Calculations on a sheet of MoS4W (space group #8) (1 layer) with HSE06@PBE yield an ionization energy of 6.01 eV. Calculations on a sheet of SSeSn (space group #11) (2 layers) with LDA yield an ionization energy of 6.23 eV. With LDA, we obtain for a sheet of BiSb3Sn2Te8 (space group #6) (1 layer) an ionization energy of 5.10 eV. With r2SCAN, we obtain for the (11-20) surface of CaSiGe (space group R3m) (9.7 Å film) an ionization energy of 3.24 eV. With optB88-vdW, we obtain for the (11-20) surface of CsSbF6 (space group R-3) (3.8 Å film) an ionization energy of 9.42 eV. Calculations on a sheet of 4H-lead diiodide (space group #186) (2 layers) with PBEsol+D3(BJ) yield an ionization energy of 6.11 eV. With PBEsol, we obtain for the (11-20) surface of CdSnP2 (space group R3m) (4.2 Å film) an ionization energy of 5.52 eV. With PBE, we obtain for BCuS2(110) (space group #122) (7.1 Å film) an ionization energy of 5.35 eV. With PBEsol, we obtain for a sheet of Bi2Se2Te an ionization energy of 6.00 eV. With PBEsol, we obtain for Ge2Si3Sn(100) (space group #44) (4.1 Å film, hydrogen-capped) an ionization energy of 4.83 eV. In the lab, the (110) surface of GaAs (F-43m) shows an ionisation energy of 5.47 eV ((110) face, 300 K, photoelectric threshold). With PBEsol+D3(BJ)+SOC, we obtain for zinc-blende gallium monoarsenide(110) (12.2 Å film) an ionization energy of 4.92 eV. Calculations on the (11-20) surface of CdHgZn3S5 (space group R3m) (5.9 Å film) with PBEsol yield an ionization energy of 5.98 eV. With PBE+D3(BJ), we obtain for a sheet of HfZrN2Cl2 (space group R3m) (2 layers) an ionization energy of 6.58 eV. With r2SCAN, we obtain for Ge5Sn(010) (space group #44) (18.5 Å film, hydrogen-capped) an ionization energy of 4.29 eV. With HSE06@PBE, we obtain for MgO2Zn(010) (space group #26) (16.8 Å film) an ionization energy of 6.67 eV. With PBEsol, we obtain for the (100) surface of HfTiO4 (hafnium titanate) (space group #12) (18.1 Å film) an ionization energy of 7.13 eV. In experiments on CuInSe2 (I-42d), the ionisation energy is 5.65 eV (single crystal, (011) face, photoelectron spectroscopy). With PBE, we obtain for α-copper indium selenide(110) (4.2 Å film) an ionization energy of 5.26 eV. Calculations on the (001) surface of InCl (indium monochloride) (space group #63) (11.2 Å film) with r2SCAN yield an ionization energy of 5.21 eV. With PBEsol, we obtain for InO3Sc(0001) (space group #148) (9.6 Å film) an ionization energy of 6.49 eV. Calculations on Bi replacing S (site 4 of 5) in a sheet of MoS5SeW2 (1 in 15) with PBE (remark: doubtful) yield an ionization energy of 5.56 eV. Calculations on C2GaV(11-20) (space group #160) (8.2 Å film) with LDA yield an ionization energy of 4.67 eV. Calculations on a sheet of SiH (space group P-3m1) (4 layers) with r2SCAN+D3(BJ) yield an ionization energy of 5.29 eV. With optB88-vdW, we obtain for CGeSi2(010) (space group #8) (6.9 Å film) an ionization energy of 4.42 eV. With PBE, we obtain for BaCP2(10-10) (space group #166) (6.0 Å film) an ionization energy of 3.35 eV.